Simulation summary

Formula & Space group & System & experiment & Method & Remark & Result \\
\hline
HfPo & P4/nmm & - & HfPo (P63/mmc): volume 23.95 Å³/atom (diffraction) & r2SCAN+D4 & - & volume per atom 27.8 Å³ per atom \\
tetragonal Sr$_{4}$Bi$_{2}$Te & I$\bar{4}$2d, tetragonal & - & - & r2SCAN & - & formation enthalpy -1.40 eV atom⁻¹ \\
ZnInNS & R3m & - & - & HSE06 & or more & minimum same-k energy spacing from the lowest conduction band to the next near the conduction band minimum in HSE06 3 eV \\
rhombohedral Fe$_{5}$O$_{8}$ & R$\bar{3}$m, rhombohedral & double counting: following, bands: pbesol, kelvin: 600 & - & PBEsol+DMFT at 600 K, paramagnetic, with an assumed rate for phonons & - & ρ$_{DMFT}$(600 K) 706 μΩ cm; S (DMFT, 600 K) 26 μV K⁻¹ \\
hexagonal K$_{3}$W$_{2}$Cl$_{9}$ & P6$_{3}$/m, hexagonal & - & - & r2SCAN+U+rVV10 & - & crystallographic density D$_{x}$ 3.64 g/cc; energy above the convex hull of competing phases -17 meV per atom \\
orthorhombic LuScAl$_{2}$O$_{6}$ & Ibca, orthorhombic & - & - & r2SCAN & - & shear modulus μ 99 GPa; tensile modulus 251 GPa \\
tetragonal ScTh$_{2}$O$_{2}$S$_{3}$ & I4/mmm, tetragonal & - & - & r2SCAN, for the best-conducting or the mean polarisation & - & lowest plasmon energy (best-conducting or mean polarization) 1.27 eV \\
rhombohedral KGaAl$_{2}$SnP$_{4}$ & R3m, rhombohedral & - & - & r2SCAN+rVV10 & - & volume per atom 22.9 Å³ per atom \\
T′-La$_{2}$CuO$_{4}$ & - & start: r²SCAN+U & - & G0W0@r2SCAN+U with spin-orbit coupling & - & bandgap from single-shot GW on top of r²SCAN+U with SOC 2.50 eV; conduction-band-edge exchange splitting ΔE$_{ex}$ (G₀W₀/r²SCAN+U, with SOC) 0.00 eV \\
hexagonal Cs$_{4}$Cu$_{6}$O$_{5}$ & P$\bar{6}$2c, hexagonal & temperature: 300 & - & r2SCAN+U & - & phonon thermal conductivity in the c direction at 300 K from the BTE with r2SCAN+U force constants 0.38 W/m·K \\
orthorhombic NbW$_{3}$ & Immm, orthorhombic & (001) face & - & r2SCAN & - & surface energy 3.25 J/m² \\
tetragonal Li$_{2}$MnF$_{4}$ & P4$_{1}$22, tetragonal & - & - & r2SCAN+U, with HSE06's ε∞ & - & highest zone-centre phonon wavenumber with the longitudinal-optical (LO) correction 588 cm-1; reciprocal effective permittivity for polarons (1/ε∞ − 1/ε0) 0.340 \\
monoclinic Na$_{2}$AgAl$_{3}$Se$_{6}$ & C2/c, monoclinic & temperature: 300 & - & r2SCAN & - & r2SCAN BTE lattice thermal conductivity along c at 300 K 0.34 W/m·K \\
TmMgGa & P-62m & - & - & r2SCAN with the coupling to phonons & - & Sommerfeld constant γ from r2SCAN 0.79 mJ/(mol K²) \\
trigonal LaSiI & P$\bar{3}$m1, trigonal & - & - & r2SCAN, for the best-conducting or the mean polarisation & above a zero of ε1 at 2.15 eV that is too damped to count & lowest plasmon energy (best-conducting or mean polarization) 14.82 eV \\
BaWO4 & P21/c & - & - & r2SCAN & - & volume per atom 14.8 Å³ per atom \\
monoclinic NbWReS$_{6}$ & P2$_{1}$/m, monoclinic & - & - & r2SCAN & - & formation enthalpy -0.99 eV atom⁻¹ \\
orthorhombic Cd$_{2}$GaSbS$_{2}$ & Cmc2$_{1}$, orthorhombic & - & - & r2SCAN+rVV10 & - & magnetic moment 0.00 μ_B/atom \\
monoclinic HgS & C2/c, monoclinic & temperature: 600, bands: hse06, carriers: electrons, doping: 19 & - & AMSET without the carriers' screening of phonons (r2SCAN's bands fitted to HSE06's, with spin-orbit coupling) & - & electron mobility at 600 K (AMSET) 11 cm²/(V s); AMSET electron mobility along the second-best axis at 600 K 8 cm²/(V s); fraction of electron scattering due to polar phonons in the pure crystal at 600 K 98 %; 1/τ$_{POP}$ (electrons, pure crystal, 600 K) 297.0 per ps; μ$_{e}$ (n = 10¹⁹ cm⁻³, 600 K, AMSET) 10 cm²/(V s); electrical conductivity at an electron concentration of 10¹⁹ cm⁻³ and 600 K (AMSET) 16 S/cm \\
ScRh2In & I4/mmm & - & - & r2SCAN & - & electrical resistivity of a square nanowire 8 nm wide at 300 K (r2SCAN, with any SOC correction) 28.4 μΩ cm; electron Drude lifetime τ$_{D}$ at T = 300 K from r2SCAN, with spin–orbit correction if any 37.3 fs; phonon-limited resistivity at 77 K from the Ziman formula (r2SCAN, including any spin-orbit correction) 2.60 μΩ cm; plasma energy ħω_p (r2SCAN) 2.84 eV; r2SCAN phonon-limited temperature coefficient of resistivity α at 300 K with any correction for spin-orbit coupling 0.361 % per K; resistivity anisotropy ρ$_{max}$/ρ$_{min}$ (r2SCAN, with any spin-orbit correction) 1.53 \\
monoclinic ZrO$_{2}$ & P2$_{1}$/c, monoclinic & - & formation enthalpy -258.2 kcal/mol (baddeleyite) & r2SCAN+rVV10 & - & formation enthalpy -3.80 eV atom⁻¹ \\
rhombohedral FeZn$_{3}$ & R$\bar{3}$m, rhombohedral & double counting: fixed, bands: r2scan, kelvin: 600 & - & r2SCAN+DMFT at 600 K with a fixed double counting, paramagnetic, with an assumed rate for phonons & - & ρ$_{DMFT}$(600 K) 140 μΩ cm; S (DMFT, 600 K) -39 μV K⁻¹ \\
monoclinic Al$_{4}$Rh$_{2}$O$_{9}$ & C2/m, monoclinic & - & - & HSE06 & - & volume per atom 10.1 Å³ per atom \\
LiMgPtCd & F-43m & - & - & r2SCAN+rVV10 & - & compression modulus 84 GPa \\
monoclinic V$_{2}$O$_{4}$F & Cm, monoclinic & - & - & r2SCAN+U+rVV10 & - & largest local moment 0.65 μ_B; magnetisation μ$_{0M}$ 0.00 T; energy by which FM order is favored over the best competing order -2.2 meV per magnetic atom \\
trigonal ZnSnN$_{2}$ & P3m1, trigonal & - & - & Boltzmann equation in r2SCAN & - & wave-like tunneling fraction of the lattice thermal conductivity at 300 K from the Boltzmann transport equation with r2SCAN 3.76 %; κ$_{L}$ anisotropy (max/min) at 300 K from the r²SCAN phonon BTE 1.11; lattice thermal conductivity along the least conductive direction at 300 K (BTE, r2SCAN) 7.36 W/m·K; ⟨Γ/ω⟩ (phonon BTE, r2SCAN, 300 K) 5.00 %; mean phonon thermal conductivity at 300 K calculated with the r2SCAN functional 7.6 W/m·K \\
tetragonal NaCaN$_{4}$ & I4$_{1}$/amd, tetragonal & - & - & r2SCAN & - & volume per atom 12.8 Å³ per atom \\
tetragonal Ba$_{2}$SiSb$_{4}$ & I$\bar{4}$2d, tetragonal & temperature: 300, bands: hse06, carriers: electrons, doping: 19 & - & phonons at Γ and the response to a field (r2SCAN) & - & relative permittivity ε$_{r}$ (static, AMSET input) 22.2; effective polar optical phonon energy ħω_po 11 meV \\
orthorhombic Cs$_{2}$SnO$_{3}$ & Cmcm, orthorhombic & temperature: 300 & - & Boltzmann equation in r2SCAN & - & mean phonon thermal conductivity at 300 K calculated with the r2SCAN functional 1.23 W/m·K; lattice thermal conductivity along the least conductive direction at 300 K (BTE, r2SCAN) 0.61 W/m·K; κ$_{L}$ anisotropy (max/min) at 300 K from the r²SCAN phonon BTE 3.76; ⟨Γ/ω⟩ (phonon BTE, r2SCAN, 300 K) 6.30 %; wave-like tunneling fraction of the lattice thermal conductivity at 300 K from the Boltzmann transport equation with r2SCAN 18.00 % \\
Ta3Al & Pm-3n & - & - & r2SCAN & - & magnetic moment 0.00 μ_B/atom \\
tetragonal SbOCl & I4$_{1}$/a, tetragonal & - & - & r2SCAN+rVV10 & - & magnetic moment 0.00 μ_B/atom \\
cubic Cs$_{4}$CdGa$_{12}$Sb$_{6}$P$_{4}$ & I$\bar{4}$3m, cubic & - & - & r2SCAN & - & compression modulus 52 GPa \\